With vdW-DF-cx, we obtain for Sr2PbSb2 in Cmc21 a V/N of 34.8 Å³/atom.
In experiments on C34H42N6NiS4 (P-1) at ambient pressure, the volume is 10.96 Å³/atom (296 K, diffraction). Calculations on C34H42N6NiS4 in P-1 (external pressure of 1.5 GPa) with HSE06+D3(BJ) (remark: doubtful: the cell isn't fully relaxed) yield a V/N of 8.9 Å³/atom.
Calculations on NiCu4Al2 in R-3m (uniaxial strain ε = +0.8% along [11-20]) with PBEsol yield a V/N of 12.1 Å³/atom.
With HSE06, we obtain for MgCdY6Si4 in P4/mmm a V/N of 23.4 Å³/atom.
Calculations on Y4CoNi3Sn2 in Cm (-1% (010) biaxial strain) with PBEsol yield a V/N of 19.4 Å³/atom.
With r2SCAN, we obtain for Ru2NiCuAl2 in P4mm (at 20 GPa) a V/N of 11.6 Å³/atom.
With PBEsol, we obtain for Rb3NiO2 in P42/mnm (uniaxial strain ε = +0.75% along [110]) a V/N of 23.6 Å³/atom.
With OFR2, we obtain for ZrTl2Ga in I4/mmm a V/N of 21.4 Å³/atom.
With LDA, we obtain for TlInBiH in P3m1 a V/N of 23.8 Å³/atom.
With PET-OMat-S (machine-learned potential), we obtain for CoCu in Pmma (external pressure of 20 GPa) a V/N of 10.4 Å³/atom.
Calculations on TlNbF8 in Amm2 with PET-MAD-S 1.6 (machine-learned potential) yield a V/N of 13.6 Å³/atom.
Calculations on Ca2LaPO6 in P21/c with r2SCAN yield a V/N of 12.2 Å³/atom.
Calculations on Ni2AgAl4 in R3m with BEEF-vdW yield a V/N of 14.7 Å³/atom.
With HSE06+D3(BJ), we obtain for TiMoS2Se2 in P3m1 a V/N of 18.5 Å³/atom.
With rSCAN, we obtain for SrNb2Se6 in P-31m a V/N of 28.4 Å³/atom.
Calculations on Hf3Ni2Si3Ge in Cm with PET-OMat-S (machine-learned potential) yield a V/N of 15.4 Å³/atom.